Simulation summary

At the HSE06 level, orthorhombic ZnPd$_{5}$ (Cmmm) (remark: without LO-TO splitting) shows a top zone-centre optical mode of 215 cm^-1.
At the r2SCAN+rVV10 level, PdSe2 (P21/c) (-2% biaxial strain in the (001) plane) shows a V/N of 21.6 Å³/atom. Experimentally, unstrained PdSe2 (Pbca) has a volume of 21.20 Å³/atom (diffraction).
At the B3PW91 level, MgTiN2 (R-3m) shows a calculated band gap E$_{g}$ of 1.73 eV.
At the PBEsol level, SrPdFeGe2 (F222) shows a lattice constant a of 6.004 angstrom, a lattice constant b of 6.001 angstrom, a c of 10.29 angstrom, a volumetric mass density of 7.076 g/cm³, an average nearest-neighbour interatomic distance of 2.611 angstrom and an average distance from Fe to its 4 nearest neighbors of 2.439 angstrom.
According to PET-OMat-S (machine-learned potential), Mg6AlGa (P4/mmm) has an E$_{f}$ of -0.02 eV/atom.
At the HSE06 level, hexagonal PdHfGe (P6$_{3}$mc) shows a calculated band gap E$_{g}$ of 0.00 eV.
At the HSE06 level, rhombohedral In$_{2}$Ga$_{3}$N$_{3}$Bi$_{2}$ (R3m) shows a V/N of 19.0 Å³/atom.
According to HSE06, tetragonal VPb$_{2}$O$_{4}$ (I4/mmm) (fixed Ba$_{2}$VO$_{4}$ cell) has a largest atomic spin magnetic moment of 0.849 Bohr magnetons.
According to PBEsol, Tl2S (P-3m1) (on the lattice of Tl2Se) (remark: without LO-TO splitting) has a top zone-centre optical mode of 141 cm^-1.
According to PBEsol, Ta2VFe3 (R-3m) has a magnetization M of 0.36 Bohr magnetons per atom.
According to r2SCAN, CaCuGe (P-6m2) (on the lattice of SrCuGe) has an in-plane ρλ product of 11.60 10⁻¹⁶ Ω m².
At the AM05 level, SrNiRuGe2 (I-4m2) shows a V/N of 18.0 Å³/atom.
At the PBEsol level, hexagonal ZnRu$_{3}$ (P$\bar{6}$m2) (-1% biaxial strain parallel to (10$\bar{1}$0)) (remark: doubtful: differences from other cells or methods may come from unequal k-meshes, smearings or other settings; without LO-TO splitting) shows a top zone-centre optical mode of 296 cm^-1.
At the AM05 level, triclinic SnAgCuBaS$_{3}$Se (P1) shows a calculated band gap E$_{g}$ of 0.80 eV.
According to PBEsol, rhombohedral InNaLi$_{2}$Cl$_{6}$ (R3) (-1.6% biaxial strain parallel to (10$\bar{1}$0)) has a V/N of 21.3 Å³/atom.
According to HSE06+D3, orthorhombic SiSe$_{2}$ (silicon(IV) selenide) (Ibam) (pressure: 4 GPa) has a lowest zone-center optical phonon frequency (negative if imaginary) of 78.39 cm^-1.